Calculated properties

1. GaIn2P3 (space group Imm2): GW (G₀W₀@PBE) calculated minimum direct energy gap 1.460 eV
2. GaP: GGA-PBEsol calculated minimum direct energy gap 1.802 eV; vs experiment: smallest direct gap = 2.88 eV (0 K)
3. NaBiO2 (space group P4mm), at 7.5 GPa: PW91 calculated minimum direct energy gap 1.022 eV
4. Cd3In2GeO8 (space group Cm), on the lattice of Cd3In2SiO8: HSE06@PBE calculated minimum direct energy gap 1.570 eV
5. O6Pb2ScTa (space group Pmm2), (001) biaxial strain, ε = -0.5%: LAK calculated minimum direct energy gap 3.441 eV
6. HfS4Sn (space group P-3m1), (0001) biaxial strain, ε = -0.8%: GW (G₀W₀@PBE) calculated minimum direct energy gap 2.473 eV
7. Ca2O6SnTi (space group Pmm2), at the lattice parameters of Pb2TiSnO6: r²SCAN calculated minimum direct energy gap 3.546 eV
8. AlAs2Cl2Nb, two-dimensional (2D) nanosheet: GGA-PBEsol calculated minimum direct energy gap 0.660 eV
9. alpha-B, strained +1.2% in shear between [1-100] and [0001]: GGA-PBEsol calculated minimum direct energy gap 1.665 eV; vs experiment: B (amorphous): smallest direct gap = 1.38 eV (film, from spectral dependence of imaginary permittivity, optical constants)
10. Cd2O4SnZn (space group Amm2), P = 6 GPa: HSE06@PBE calculated minimum direct energy gap 2.318 eV
11. BiF6K2Na (space group P4/mmm): rev-vdW-DF2 calculated minimum direct energy gap 3.391 eV
12. AlAs3In2 (space group I-4m2), uniaxially strained by -2% along [110]: HSE06@PBE calculated minimum direct energy gap 0.883 eV
13. AlO3Sc (space group R3c): WC calculated minimum direct energy gap 4.829 eV
14. CuAu-ordered GaAs0.5P0.5 (space group P-4m2): GW (G₀W₀@PBE) calculated minimum direct energy gap 1.301 eV; vs experiment: GaAs0.5P0.5 (alloy, F-43m): smallest direct gap = 2.04 eV (polycrystal, 1e+17 carriers per cm³, 300 K, electroreflectance)
15. O6PbSrTi2 (space group P4/mmm), (001) biaxial strain, ε = -1.2%: RPBE calculated minimum direct energy gap 2.025 eV
16. InNaO2 (space group R-3m): GW (G₀W₀@PBE) calculated minimum direct energy gap 1.821 eV; vs experiment: InNaO2 (rhombohedral delafossite, R-3m): band gap = 3.9 eV (powder, diffuse reflectance spectroscopy)
17. CdCl2 (space group R-3m): GW (G₀W₀@PBE) calculated minimum direct energy gap 5.521 eV; vs experiment: band gap = 6.4 eV (single crystal, near-normal-incidence reflectance)
18. sinoite (N2OSi2), ε = +2% along [001], all other strain components zero: MS2 calculated minimum direct energy gap 5.233 eV
19. ordered Na0.5Li0.5MgF3 (space group Amm2), P = 2.5 GPa: HSE06@PBE calculated minimum direct energy gap 9.652 eV
20. CsCdF3 (space group Pm-3m), on the lattice of CsPbF3: PBE+SOC calculated minimum direct energy gap 3.498 eV
21. ordered W0.5Mo0.5SSe (space group P3m1): WC calculated minimum direct energy gap 1.453 eV; vs experiment: W0.5Mo0.5SSe (alloy, P63/mmc): optical gap = 1.74 eV (nanostructure, UV-Vis absorbance)
22. ordered Sc0.5Al0.5N (space group P-6m2), strained +4.5% in shear between [1-100] and [0001]: GW (G₀W₀@PBE) calculated minimum direct energy gap 2.673 eV
23. anatase-type SnO2 (space group I41/amd): PBE0 calculated minimum direct energy gap 4.723 eV; vs experiment: SnO2 (P42/mnm): band gap = 3.6 eV (300 K, optical)
24. ordered Ga0.5Al0.5As0.875Sb0.125 (space group Pm), ε = -3% along [001], all other strain components zero: HSE06@PBE calculated minimum direct energy gap 1.322 eV
25. zinc-blende BeSe, uniaxially strained by -2% along [110]: GW (G₀W₀@PBEsol) calculated minimum direct energy gap 5.630 eV; vs experiment: unstrained BeSe (zincblende, F-43m): smallest direct gap = 5.5 eV (direct gap at zone centre)
26. wurtzite AsB (space group P63mc): GFN1-xTB (tight binding) calculated minimum direct energy gap 2.582 eV; vs experiment: AsB (zinc blende, F-43m): smallest direct gap = 4.12 eV (300 K, spectroscopic ellipsometry)
27. HfZrSe4, sheet, -1.5% uniaxial strain along a shortest lattice vector: HSE calculated minimum direct energy gap 0.960 eV
28. ordered MoS1.5Se0.5 (space group P3m1), uniaxially strained by +2.4% along [11-20]: PBE0@PBE calculated minimum direct energy gap 2.502 eV
29. Cd3F2Br4 (space group I4/mmm): r²SCAN calculated minimum direct energy gap 2.553 eV
30. S4WZr, two-dimensional (2D) nanosheet: GFN1-xTB (tight binding) calculated minimum direct energy gap 0.342 eV
31. In2MgSe4 (space group R-3m): PBE+D3(BJ) calculated minimum direct energy gap 0.419 eV
32. BaS (space group P63/mmc), initially wurtzite: GW (G₀W₀@PBE) calculated minimum direct energy gap 4.015 eV; vs experiment: BaS (NaCl type, Fm-3m): smallest direct gap = 3.94 eV (single crystal, 2 K, direct gap at X point)